Simulation summary

Crystal  Symmetry  Theory  Result  experiment
CsNbB2O6  #31  PBE  lattice constant a 7.626 Å; lattice parameter b 4.083 Å; unit cell dimension c 9.866 Å  a = 7.527, b = 3.988, c = 9.717 Å (diffraction, on the paper's own axes)
vacancy-ordered double perovskite Cs2SnBr6  -  vdW-DF3-opt2  E_f -1.29 eV atom⁻¹  -
defect chalcopyrite HgGa2S4  I-4  HSE06  E_f -0.67 eV atom⁻¹  -
Laves phase CsBi2  Fd-3m  vdW-DF2  P-wave velocity 2.20 km s⁻¹; transverse sound speed cT 1.05 km s⁻¹; Debye temperature TD 99.6 K  Debye temperature 123 K (single crystal, calorimetric, low-temperature specific heat)